First-principles data

PET-OMAD-S+D3(BJ) (machine-learned potential) predicts that Ga3SbPAs (P3m1) has a bulk modulus of 66 GPa.

PBE gives LiNbO2 (P6_3/mmc) a lattice constant a of 2.919 Å, a lattice constant c of 10.52 Å, a density of 5.640 g/cm³, a mean distance to the nearest neighbour of 2.134 Å, a shortest distance from O to its first shell of neighbours of 2.129 Å and a longest distance from O to its first shell of neighbours of 2.146 Å. In experiments on it, a = 2.921, c = 10.459 Å (diffraction).

MACE-MPA-0 (machine-learned potential) predicts that InPbS2 (P4/mmm) (remark: without LO-TO splitting) has a highest zone-center phonon frequency of 145 cm⁻¹.

revTPSS predicts that CoPt (Pm-3m) (remark: doubtful) has a mean Fermi velocity of 2.987 10⁵ m/s.